Simulation summary

Formula & Symmetry & Method & Volume [Å³/atom] & measured \\
\hline
ZrCdTl$_2$Se$_4$ & I$\bar{4}$2m, no. 121 & r2SCAN+rVV10 & 27.8 & - \\
RhTiAs & P$\bar{6}$2m, no. 189 & r2SCAN+rVV10 & 14.9 & RhTiAs (Pnma): volume = 14.88 Å³/atom (diffraction) \\